Compound & Space group & Case & Functional & Remark & Result & experiment \\
\hline
BaCa$_3$Pb$_8$ & #155 & - & TASK & - & density of states within about 0.4 eV of the Fermi level 0.313 states/eV per atom & - \\
ZrRuFeSn & #216 & uniaxial strain ε = +1.6% along [110] & DFT-r2SCAN & - & energy relative to the unstrained cell 3.449 meV/atom; uniaxial stress, positive in tension 4.322 GPa & - \\
Cl$_3$F & #36 & - & PBEsol+D3 & - & volume 21.2 Å³/atom & - \\
PbHg$_2$ZnS$_4$ & #160 & - & DFT-PBEsol & - & hole mass (harmonic mean over directions) 0.364 m_e & - \\
chalcopyrite MgSiAs$_2$ & - & at a pressure of 0.5 GPa & r2SCAN+D3(BJ)-ATM & - & computed band gap 1.47 eV & MgSiAs2 (I-42d) at ambient pressure: band gap = 1.83 eV \\
Al$_3$As$_2$Sb & #36 & - & DFT-PBEsol & - & bulk modulus 65 GPa & - \\
GaAl$_2$P$_2$Sb & #119 & uniaxial strain ε = -2.4% along [001] & PET-MAD-S 1.6+D3(BJ) (machine-learned potential) & - & volume 22.6 Å³/atom & - \\
HfNi$_5$Al$_4$ & #123 & - & DFT-HSE06 & - & energy of formation -0.63 eV/atom & - \\
Cu$_2$MgCl$_4$ & #111 & - & GFN1-xTB (tight binding) & - & volume 23.1 Å³/atom & - \\
SrCa$_3$Pt$_4$Ga$_2$ & #5 & - & WC & - & computed band gap 0.00 eV & - \\
Hf$_3$Mo$_2$Pd & #123 & lattice parameters set to Nb$_3$Mo$_2$Pd values & WC & - & computed band gap 0.00 eV & - \\
Ti$_2$MoGa & #123 & - & MS2 & - & volume 15.6 Å³/atom & - \\
Mg$_3$CdF$_8$ & #71 & - & DFT-r2SCAN & - & volume 12.0 Å³/atom & - \\
La$_2$Sc$_2$Si$_2$N & #139 & - & DFT-PBEsol & - & lowest optical phonon at the zone centre (negative if imaginary) 92.04 cm⁻¹; resistivity from phonons at 300 K (in the basal plane) 104.3 μΩ cm; resistivity from phonons at 300 K (along c) 97.93 μΩ cm; electron-phonon coupling constant λ 0.404; electrons' mean free path at 300 K 2.272 nm & - \\
BaCaF$_2$ & #166 & uniaxial strain ε = +1.6% along [11$\bar{2}$0] & SevenNet-l3i5+D3(BJ) (machine-learned potential) & - & volume 25.2 Å³/atom & - \\
Pd$_3$Au & #139 & at a pressure of 8 GPa & DFT-PBEsol & without LO-TO splitting & top optical phonon 231 cm-1 & - \\